First-principles data

orthorhombic NbMo₅ (space group Cmmm), under biaxial strain of +2% in the (001) plane by PET-MAD-S 1.6 (machine-learned potential) → volume 16.5 A^3/atom
B2NP (space group Pmm2) by PBE+D3(BJ) → volume 11.9 A^3/atom
tetragonal TaNbO₅ (space group I4mm) by PET-OMat-S (machine-learned potential) → volume 19.5 A^3/atom
tetragonal Ni₃Al₅ (space group P4/mmm), under biaxial strain of -1% in the (001) plane by PET-MAD-S 1.6 (machine-learned potential) → volume 12.7 A^3/atom
orthorhombic SiO₂ (space group Ima2) by MACE-MPA-0 (machine-learned potential) → volume 18.6 A^3/atom; vs expt.: SiO2 (P3121): volume = 12.62 Å³/atom (diffraction)
Si2GeO6 (space group C222), -0.8% uniaxial strain along [100] by rigid-ion Morse (force field) → volume 14.8 A^3/atom
tetragonal Li₂TaPO₆ (space group P4/m) by PET-OMat-S (machine-learned potential) → volume 9.7 A^3/atom
tetragonal NaC (space group I4₁/acd), under biaxial strain of +0.75% in the (001) plane by PET-OMAD-S (machine-learned potential) → volume 17.9 A^3/atom; vs expt.: unstrained NaC (I41/acd): volume = 18.12 Å³/atom (diffraction)